| crystal | space group | case | experiment | functional | remark | result |
|---|---|---|---|---|---|---|
| AgAlP2S6 | C2 | - | - | r²SCAN | - | highest hole effective mass in any crystal direction 2.79 m₀; energy separation to the next band at the valence band maximum 0.50 eV; minimum CB to CB+1 separation ΔE_min around the CBM 0.92 eV; minimum VB1–VB2 splitting over states near the VBM 0.37 eV; m_h* (lightest in-plane direction, r2SCAN) 0.52 m₀; ratio of maximum to minimum in-plane hole effective mass calculated with r2SCAN 2.7 |
| α-TiNBr | Pmmn | - | - | r²SCAN+rVV10 | or more | m*_e along the heaviest axis 50 m₀; highest hole effective mass in any crystal direction 50 m₀ |
| LiYbSb | Pnma | - | - | r²SCAN, harmonic | - | r2SCAN ratio of the top to the bottom of the first phonon gap (1 if gapless) 1.99; highest r2SCAN phonon frequency 375 cm⁻¹; lowest zone-centre optical mode frequency calculated with r2SCAN (negative if imaginary) 50 cm⁻¹; average vibrational frequency of Sb (r2SCAN) 104 cm⁻¹; one-dimensional root-mean-square displacement of antimony at 298 K from r2SCAN 0.093 Å; one-dimensional root-mean-square displacement of antimony at 0 K from r2SCAN 0.0387 Å |
| CaAl2Si2-type BaCd2As2 | P-3m1 | - | - | r²SCAN+rVV10 | - | cell volume per atom 27.2 Å³/atom |
| perovskite TiYO3 | Pnma | - | ordered moment = 0.77 μB (powder, for Ti, low temperature, neutron diffraction), saturation moment per atom = 0.166 μB (single crystal) | r²SCAN+U | - | max. atomic moment 0.68 Bohr magnetons; μ_0M_s 0.20 T; FM stabilisation energy against the most favourable competing order 5 meV per magnetic atom |
| potassium iodate | R3c | - | - | r²SCAN, for one domain at 0 K | - | absolute value of the piezoelectric charge constant d_33 along the c axis 73.6 pC/N |
| CuAu-type BiNa | - | - | - | GGA-PBEsol | - | ω_ln 4.8 meV; defect-free London length λ_L 37 nm; ξ_clean 351 nm; superconducting gap anisotropy on the Fermi surface 163 %; λ⟨ω²⟩ 33 meV² |
| Ca4Rh6InP6 | Im-3m | - | - | PBEsol, Reuss's bound at 300 K | - | B_R (300 K, PBEsol) 102.1 GPa |
| holmium tantalate(010) slab | P2/c | - | - | r²SCAN | 4f levels left out | ionisation energy 7.94 eV |
| strontium titanate | R3m | - | SrTiO3 (cubic perovskite, Pm-3m): smallest direct gap = 3.77 eV (single crystal, 300 K, spectroscopic ellipsometry) | G0W0@r²SCAN | - | minimum direct G0W0 band gap (r2SCAN starting point) 4.21 eV; G₀W₀/r²SCAN gap difference E_g(direct) − E_g(fundamental) 0.45 eV |
| CaSnI4 | P21/m | - | - | r²SCAN+rVV10 | - | ρ_calc 4.55 g/cc; energy above the convex hull of competing phases 1 meV atom⁻¹; cohesion energy 3.10 eV atom⁻¹ |
| NiO | Fm-3m | - | formation enthalpy = -244 kJ/mol, or -1.26 eV/atom (298 K) | r²SCAN+U | - | heat of formation -1.23 eV atom⁻¹ |
| K3NaAu2P2 | P21/m | - | - | HSE | - | calculated band gap 1.34 eV |
| SrHf4(PO4)6 | R-3 | - | - | r²SCAN | - | cell volume per atom 14.5 Å³/atom |
| Ge2SiH | P-3 | - | - | r²SCAN+rVV10 | - | cell volume per atom 18.1 Å³/atom |
| IrTeI | C2/m | - | - | r²SCAN+rVV10 | - | cell volume per atom 28.4 Å³/atom |
| LuZrSb | I4/mmm | - | - | r²SCAN+rVV10 | - | largest plasma energy ħω_p along any direction 3.70 eV; plasma frequency anisotropy ω_p,mid/ω_p,min 1.3 |
| InPd5Sb | P4/mmm | wavelength: 633, thickness: 10 | - | PBE, from the optical spectrum | - | free-carrier plasma energy 3.31 eV |
| Nb2MgO4 | Pnnm | - | - | r²SCAN | - | net magnetic moment μ 0.00 μB per atom |
| BaSrBiTaO6 | R3 | - | - | a calculation of effective masses (r²SCAN on HSE06's structure, without spin-orbit coupling) | - | m_h* along the lightest direction 0.62 m₀; highest hole effective mass in any crystal direction 0.63 m₀; energy separation to the next band at the valence band maximum 1.40 eV; minimum CB to CB+1 separation ΔE_min around the CBM 0.53 eV; minimum VB1–VB2 splitting over states near the VBM 1.30 eV; energy of the lowest opposite-spin conduction state above the conduction band minimum 0.00 eV |
| TiMgO2 | R3m | temperature: 300 | - | Boltzmann equation in PET-MAD (on a structure that the potential relaxed and DFT didn't) | - | phonon MFP at 50% of cumulative κ_L at 300 K from the Boltzmann transport equation with an MLIP 25.2 nm |
| β-molybdenum digermanide | - | - | - | r²SCAN | - | heat of formation -0.10 eV atom⁻¹ |
| TiRhLiO4 | Imma | - | - | HSE | - | calculated band gap 2.73 eV |
| TaCsB2O6 | Pmn21 | - | - | HSE | - | calculated minimum direct band gap 5.27 eV |
| Li2CN2 | I4/mmm | - | - | HSE | - | calculated band gap 4.87 eV |
| Y3CSb | Cmcm | - | - | r²SCAN | - | ρ_calc 5.62 g/cc; energy above the convex hull of competing phases -19 meV atom⁻¹; cohesion energy 5.33 eV atom⁻¹; DOS at the Fermi level 0.69 per eV per atom |
| cesium dibromoiodide | R-3m | - | - | r²SCAN | - | calculated minimum direct band gap 2.42 eV |
| shandite Rh3Sn2S2 | R-3m | - | - | r²SCAN | - | cell volume per atom 17.8 Å³/atom |
| KNi2As2 | I4/mmm | - | - | GGA-PBEsol | - | cell volume per atom 19.2 Å³/atom |
| aluminum phosphide | P42/mnm | - | AlP (F-43m): cohesive energy = 4.26 eV per atom (bulk 3D crystal); AlP (zincblende, F-43m): density = 2.42 g/cm³ (298 K) | r²SCAN | - | ρ_calc 2.24 g/cc; energy above the convex hull of competing phases 72 meV atom⁻¹; cohesion energy 4.16 eV atom⁻¹ |
| Sn3SeS2 | P21/m | - | - | HSE | - | calculated band gap 0.48 eV |
| Cu2YLiP2 | P-3m1 | - | - | r²SCAN | - | ρ_calc 5.27 g/cc; energy above the convex hull of competing phases -29 meV atom⁻¹; cohesion energy 4.29 eV atom⁻¹; DOS at the Fermi level 0.05 per eV per atom |